Computed values

* K2Cu3FeS4 [P4_2/nnm]: r²SCAN average volume per atom 19 Å³/atom
* Y2CuGe6 [Amm2]: r²SCAN average volume per atom 19 Å³/atom
* cadmium phosphorus triselenide [P-31c]: r2SCAN+rVV10 average volume per atom 25 Å³/atom
* Ni4CrCl10 [Pnnm]: r2SCAN+U+rVV10 average volume per atom 19 Å³/atom
* LaNi4Sb12 [Im-3]: r²SCAN average volume per atom 24 Å³/atom
* Gd8MgZn [P4/mmm]: GGA-PBE average volume per atom 30 Å³/atom
* AuIn2 [P2_1/c]: GGA-PBE average volume per atom 25 Å³/atom [lab value: AuIn2 (Fm-3m): volume = 22.91 Å³/atom (diffraction)]
* KAuS2 [P4/mbm]: r²SCAN average volume per atom 25 Å³/atom
* LuTiSi [P4/nmm], treated as non-magnetic: r²SCAN average volume per atom 19 Å³/atom
* Cs2CrCl6 [I4/mmm]: r2SCAN+U average volume per atom 30 Å³/atom
* CsLi3TiS4 [P-43m]: r2SCANh average volume per atom 28 Å³/atom
* ThPd2Ga [Pnma]: r²SCAN average volume per atom 19 Å³/atom